First-principles data

formula; symmetry; functional; cell volume per atom [Å3/atom]; observed
Al2PdO4; C2/m; r²SCAN; 10; -
V2Y2Ge2C; I4/mmm; PBEsol; 17; -
Mg3Cd2O5; P21/m; r²SCAN; 11; -
NaBaTaReO6; P63mc; HSE06; 13; -
Ni2Cr2Se5; C2/m; r²SCAN+rVV10; 18; -
NiAs2S4; Pnma; r²SCAN+rVV10; 19; -
SrCaAu2As2; P-3m1; r²SCAN+rVV10; 23; -
Ti2Zn3N4; I4/mmm; r²SCAN; 10; -
AgGaO2; Pna21; r²SCAN; 14; volume 13.59 Å³/atom (293 K, diffraction)
Mo3B2C; Cmmm; r²SCAN; 10; -
Pt2MoTi; Pmma; r²SCAN; 15; -
ZnCuMn2; P4mm; r²SCAN; 14; -
VMgO2; Fd-3m; r²SCAN; 10; -
ScY3Si3; P2_1/c; r²SCAN; 23; -
Sc3BiO6; P2_12_12_1; r²SCAN+rVV10; 13; -
Nb2TaSe5; P2_1/m; r²SCAN+rVV10; 21; -